At the PBEsol+DMFT level, MnAg2AuS4 (space group #121) shows a largest lasting moment of a d shell in the paramagnet of 2.127 μB and a largest instantaneous moment of a d shell of 2.732 μB.

According to LDA, YLiO2 (space group #166) has an elastic constant C44 of -2.13 GPa.

At the r2SCAN level, ZrAuCd2 (space group #123) (lattice parameters set to ZrAuIn2 values) shows a lowest optical phonon at the zone centre (negative if imaginary) of 44.42 cm⁻¹.

According to GFN1-xTB (tight binding), Ga3P2As (space group P3m1) (-1.5% biaxial strain in the (0001) plane) has a volume of 22.5 Å³ per atom.

At the mTASK level, Rb2ZrCl2Br4 (space group #12) (remark: doubtful) shows a mean electron mass of 3.58 electron masses.

At the r2SCAN level, bismuth oxytelluride (Bi2O2Te) (space group #139) (-1.6% (110) biaxial strain) shows a volume of 19.9 Å³ per atom.

At the optB88-vdW level, TaRu3 (space group #194) shows a volume of 14.8 Å³ per atom.

At the rVV10 level, HfZrTi2S8 (space group #156) (uniaxial strain ε = -1% along [11-20]) shows a volume of 21.2 Å³ per atom.

According to r2SCAN+rVV10, Zn2HfO4 (space group #227) has a calculated smallest direct gap of 3.261 eV.

At the PBEsol level, Ta3NbN4O4 (space group #1) shows a volume of 10.6 Å³ per atom.

According to HISS, HfZr2 (space group P-62m) has a calculated band gap of 0.00 eV. Experimentally, HfZr2 (phase not stated) has a band gap of 0 eV (a metal, no gap).

At the PET-OMAD-S+D3(BJ) (machine-learned potential) level, ZrGe2N4 (space group #160) shows a lowest optical phonon at the zone centre (negative if imaginary) of 104.0 cm⁻¹, a mean lattice thermal conductivity at 300 K of 5.732 W/(m K), a lattice thermal conductivity across the c axis at 300 K of 4.938 W/(m K), a lattice thermal conductivity along the c axis at 300 K of 7.320 W/(m K) and a mean lattice thermal conductivity at 300 K with a single isotope of each element of 5.808 W/(m K).

According to PBEsol+D3, Cs3SeO4H (space group #215) has a mean electron mass of 1.18 electron masses.

At the SevenNet-l3i5 (machine-learned potential) level, In2Al2N3Sb (space group #8) shows a lowest optical phonon at the zone centre (negative if imaginary) of 45.48 cm⁻¹.

At the PET-OMat-S (machine-learned potential) level, platinous bromide (PtBr2) (space group #14) shows an energy of formation of -0.38 eV per atom. Experimentally, PtBr2 (phase not stated) has a formation enthalpy of -82 kJ/mol (298 K).

At the RS-DDH+SOC level, Al2TeS4 (space group #12) (lattice parameters set to Ga2TeS4 values) shows a calculated band gap of 2.75 eV.

At the PET-OMAD-S (machine-learned potential) level, ScHf2Ir3 (space group #123) shows an energy of formation of -0.93 eV per atom.

According to LDA, BeZn2Te3 (space group #156) has a volume of 25.0 Å³ per atom.

According to Stillinger-Weber (force field), Cd2HgZnSe3S (space group Pmm2) has a lowest optical phonon at the zone centre (negative if imaginary) of 63.18 cm⁻¹.

According to PET-OMAD-S (machine-learned potential), In2B4As3Bi3 (space group #156) has a shear modulus (Hill average) of 32.14 GPa, a Young's modulus (Hill average) of 83.20 GPa, an elastic constant C11 of 109.8 GPa, an elastic constant C12 of 41.30 GPa, an elastic constant C13 of 39.45 GPa and an elastic constant C33 of 151.7 GPa.

According to mBEEF, YAlF6 (space group #225) (+3% (001) biaxial strain) has a calculated smallest direct gap of 7.571 eV.

According to LDA, WPd2Ag (space group #123) (+0.75% (001) biaxial strain) has a density of states within about 0.2 eV of the Fermi level of 0.466 states/eV per atom and a mean Fermi velocity of 5.533 10⁵ m/s.

At the PBEsol level, gallium mononitride (GaN) (uniaxial strain ε = +1.2% along [11-20]) shows a volume of 11.4 Å³ per atom. Experimentally, unstrained GaN (P63mc) has a volume of 11.52 Å³/atom (diffraction).

At the vdW-DF level, SrRhZn (space group #187) shows an energy of formation of -0.52 eV per atom.